MS0 predicts that Ca2SnTe3 [Immm] (remark: doubtful) has a hole effective mass (harmonic mean over directions) of 0.259 mₑ.
PET-MAD-S 1.6+D3(BJ) (machine-learned potential) predicts that HfZrSnS6 [Cm] (-1% equibiaxial strain in (001)) (remark: without LO-TO splitting) has an ω_max(Γ) of 346 cm^-1.
r²SCAN predicts that SnPbTi2O6 [I4mm] has a theoretical density of 6.437 g/cm³, a mean distance to the closest neighbouring atom of 1.962 Å, an a-axis lattice constant of 5.401 Å, a mean Pb–neighbor distance (8 nearest neighbors) of 2.649 Å and a mean Sn–neighbor distance (8 nearest neighbors) of 2.592 Å.
HSE06 predicts that In4N3Sb [P3m1] has a density of electronic states g(E) within roughly 0.2 eV on either side of the Fermi level of 0.155 states/eV per atom.
r²SCAN gives CuHf2As3 [P-4m2] (in the CuHf2Sb3 lattice) (remark: without LO-TO splitting) an ω_max(Γ) of 148 cm^-1.
MACE-MPA-0 (machine-learned potential) gives Mg4PdAg [P4/mmm] (remark: doubtful: it relaxed to a cell whose proportions differ from the given one's by over 8%) a c44 of 46.22 GPa, an isotropic Poisson ratio (VRH) of 0.313, a longitudinal acoustic velocity (polycrystalline average) of 4.234 km s⁻¹, a polycrystalline transverse sound velocity of 2.211 km s⁻¹ and a θ_D from the mean sound velocity of 276.8 K.
HSE06 gives layered lithium manganese(III) oxide (remark: not the ground state; without LO-TO splitting) an ω_max(Γ) of 634 cm^-1. In experiments on LiMnO2 (Pmmn), the highest zone-centre phonon is 657 cm⁻¹ (powder, Raman).
r²SCAN predicts that RhNiCu [P4mm] has a lowest zone-center optical phonon frequency (negative if imaginary) of 87.42 cm^-1.
WC predicts that YAl3O6 [R3] (uniaxially strained by +2.25% along [0001]) has an E_strained − E_unstrained of 4.045 meV/atom and a uniaxial normal stress (compression negative) of 5.908 GPa.
PBEsol gives ZrPbTeSe6 [Cm] a cell volume per atom of 25.5 A^3/atom.
PBEsol+D3(BJ) predicts that delafossite copper indium oxide has a cell volume per atom of 13.4 A^3/atom. When CuInO2 (R-3m) is measured, the volume is 13.60 Å³/atom (diffraction).
PET-OMAD-S+D3(BJ) (machine-learned potential) predicts that CaCdAsCl [R-3m] has a c44 of 32.31 GPa and an isotropic Poisson ratio (VRH) of 0.286.
LDA gives La3ZnIn2 [P4/mmm] (+0.75% equibiaxial strain in (001)) a density of electronic states g(E) within roughly 0.2 eV on either side of the Fermi level of 0.853 states/eV per atom, an E_strained − E_unstrained of 0.379 meV/atom and an average of the two in-plane principal stresses (tension taken as positive) of 0.348 GPa.
HSE06 gives Au2CuSn [R3m] (-1.5% biaxial strain in the (10-10) plane, other dimensions held) a density of electronic states g(E) within roughly 0.2 eV on either side of the Fermi level of 0.266 states/eV per atom, a ⟨v_F⟩ of 12.15 10⁵ m/s, an E_strained − E_unstrained of 5.469 meV/atom and an average of the two in-plane principal stresses (tension taken as positive) of -3.185 GPa.
PBEsol predicts that Ta2ZrGe6 [C222] has a formation energy per atom of -0.44 eV per atom.
PBEsol predicts that SrCaCd4O6 [C2] has a bulk modulus B of 126 GPa.